Calculated properties

## fcc gold
SevenNet-l3i5 (machine-learned potential) results
longitudinal acoustic velocity (polycrystalline average): 2.904 km/s
S-wave velocity of the polycrystalline material: 0.739 km/s
θ_D from elastic constants: 95.56 K
measured: longitudinal speed of sound = 3.24 km/s (approximate), transverse speed of sound = 1.2 km/s (polycrystal, 295 K), Debye temperature = 162 K (calorimetric, limit T to 0 K)

## Hf2CrN3 (P-3m1)
rSCAN results
DOS near E_F (about ±0.4 eV): 0.291 states/eV per atom
near-E_F spin polarization: -10.03 %
maximum local spin moment: 2.303 μ_B